First-principles data

* Ta₂O₅ in Cmmm, No. 65, Zr_Ta, 1 in 8: PBEsol cell parameter a 3.860 Å, unit cell dimension b 13.09 Å, lattice constant c 3.872 Å, average nearest-neighbor distance at the 6-coordinate dopant site 2.081 Å, atomic volume change ΔΩ/Ω0 1.403 %
* TaC in P6₃mc, No. 186, P_C (site 1 of 2), 1 in 16: PBEsol density of states within about 0.4 eV of the Fermi energy 0.438 states/eV per atom
* Janus SnSSe in P3m1, sheet, 4 layers: r2SCAN+D3(BJ) (remark: doubtful) ionisation energy 6.67 eV
* Ti₃NbO₈ in Cmmm, No. 65: PBEsol density of states within about 0.4 eV of the Fermi energy 0.485 states/eV per atom
* ordered InAs₀.₄Sb₀.₆ in R3m, No. 160, (112̄0) slab, 6.7 Å film: r²SCAN surface energy σ 0.48 J m-2
* NiMg₂ in I4/mcm, No. 140: MACE-MPA-0 (machine-learned potential) formation enthalpy -0.17 eV per atom [observed: NiMg2 (P6222): formation enthalpy = -39.57 kJ/mol (calorimetry)]
* rutile-type SiO₂, (110) slab, 15.0 Å film: PBE+D3(BJ) ionisation energy 7.90 eV [observed: SiO2 (amorphous): ionisation energy = 9.4 eV]
* Te in Pm-3m: PBEsol density of states within about 0.2 eV of the Fermi energy 0.539 states/eV per atom, mean Fermi speed 16.31 10⁵ m/s